Simulation summary

At the r²SCAN+D3(BJ)-ATM level, the francium cesium hydride Fr₂CsH₃ in I4/mmm, no. 139 shows a cell volume per atom of 33 Å³ per atom.

At the LDA level, intermetallic CaLaYAg in P4mm, no. 99 shows a cell volume per atom of 28 Å³ per atom.

According to r²SCAN+rVV10+SOC, Hf2B in R-3m has a cell volume per atom of 16 Å³ per atom.

According to PBEsol, WTaGe₂Si₂ in Amm2, no. 38 has a cell volume per atom of 15 Å³ per atom.

According to PBEsol, epsilon-In₂S₃ (-2% biaxial strain parallel to (11-20)) has a cell volume per atom of 22 Å³ per atom. As measured, unstrained In2S3 (R-3c) has a volume of 21.83 Å³/atom (diffraction).

According to mBEEF, Ga₂Al₃P₃As₂ in Imm2, no. 44 has a cell volume per atom of 21 Å³ per atom.

According to LDA+SOC, β-HgS in F-43m (+3% biaxial strain in the (001) plane) has a cell volume per atom of 25 Å³ per atom. When unstrained HgS (F-43m) is measured, the volume is 25.05 Å³/atom (diffraction).

At the PBEsol level, intermetallic Zr₂TiZn in P4₂/mmc, no. 131 shows a cell volume per atom of 19 Å³ per atom.

According to r2SCAN, VB2 in R-3m has a cell volume per atom of 9 Å³ per atom. In the lab, VB2 (P6/mmm) shows a volume of 7.82 Å³/atom (diffraction).

At the PBEsol level, ordered Sn₀.₁₂₅Ge₀.₁₂₅Si₀.₇₅ in Pmm2, no. 25 (P = 3 GPa) shows a cell volume per atom of 21 Å³ per atom.

At the PBEsol level, intermetallic SrScSn in P4/nmm, no. 129 shows a cell volume per atom of 30 Å³ per atom.

According to r2SCAN, ordered Mg₀.₅Hg₀.₅F₂ in P4/mmm, no. 123 has a cell volume per atom of 12 Å³ per atom.

At the r2SCAN level, TaS in P-6m2 shows a cell volume per atom of 15 Å³ per atom.

According to r2SCAN, intermetallic WRu in P-1, no. 2 has a cell volume per atom of 15 Å³ per atom.

At the PBEsol level, the lithium tin nitride Li₂SnN₂ in P-3m1, no. 164 shows a cell volume per atom of 10 Å³ per atom.

According to PET-MAD-S 1.6 (machine-learned potential), ordered BaSe₀.₇₅Te₀.₂₅ in I4/mmm, no. 139 has a cell volume per atom of 38 Å³ per atom.

According to LDA, NiAs-type SnCu has a cell volume per atom of 18 Å³ per atom. In experiments on SnCu (P63/mmc), the volume is 19.33 Å³/atom (diffraction).

At the PBEsol level, intermetallic Co₄Ni₂Al₃In₃ in I4/mmm, no. 139 shows a cell volume per atom of 13 Å³ per atom.

According to PBEsol+D3, δ-GaSe in P63mc (+1% uniaxial strain along [11-20]) has a cell volume per atom of 24 Å³ per atom. As measured, unstrained GaSe (P63mc) has a volume of 24.41 Å³/atom (diffraction).

According to LDA, IBrCl₂ in P-1, no. 2 (P = 4 GPa) has a cell volume per atom of 25 Å³ per atom.

According to rVV10, Pb₂ZnO₂Br₂ in C2/m, no. 12 has a cell volume per atom of 22 Å³ per atom.

According to r2SCAN, the magnesium mercury zinc telluride MgHg₂ZnTe₄ in R3m, no. 160 has a cell volume per atom of 33 Å³ per atom.

According to LDA, the scandium tantalum nitride ScTaN₂ in P6₃/mmc, no. 194 has a cell volume per atom of 10 Å³ per atom.

At the PET-OMAD-S (machine-learned potential) level, Ba₄Zn₂SbAsBi₂ in Cm, no. 8 shows a cell volume per atom of 36 Å³ per atom.

At the PET-MAD-S 1.6+D3(BJ) (machine-learned potential) level, NaLi₂Zr₃Rh₃Sn₃ in Imm2, no. 44 (P = 3 GPa) shows a cell volume per atom of 17 Å³ per atom.

According to PET-OMAD-S (machine-learned potential), RbCsMgBrCl₃ in I4mm, no. 107 (+1% biaxial strain parallel to (001)) has a cell volume per atom of 31 Å³ per atom.

At the r2SCAN level, the zinc indium tin nitride ZnIn₂SnN₄ in I-42m, no. 121 shows a cell volume per atom of 15 Å³ per atom.

According to r²SCAN+rVV10, the calcium zirconium lead oxide Ca₄Zr₃PbO₁₂ in Im-3m, no. 229 has a cell volume per atom of 14 Å³ per atom.

According to TM, TaRhCu4 in F-43m has a cell volume per atom of 12 Å³ per atom.

According to PBEsol, alpha-Al₄SiC₄ (+1.5% biaxial strain parallel to (0001)) has a cell volume per atom of 12 Å³ per atom. Experimentally, unstrained Al4SiC4 (P63mc) has a volume of 11.20 Å³/atom (298 K, diffraction).

According to r2SCAN, geikielite (MgTiO₃) in R-3, no. 148 (+3% biaxial strain parallel to (11-20)) has a cell volume per atom of 11 Å³ per atom. As measured, unstrained MgTiO3 (R-3) has a volume of 10.25 Å³/atom (diffraction).

According to MACE-MPA-0+D3(BJ) (machine-learned potential), the strontium gold bismuth oxide Sr₂AuBiO₆ in C2/m, no. 12 (+0.8% biaxial strain parallel to (010)) has a cell volume per atom of 15 Å³ per atom.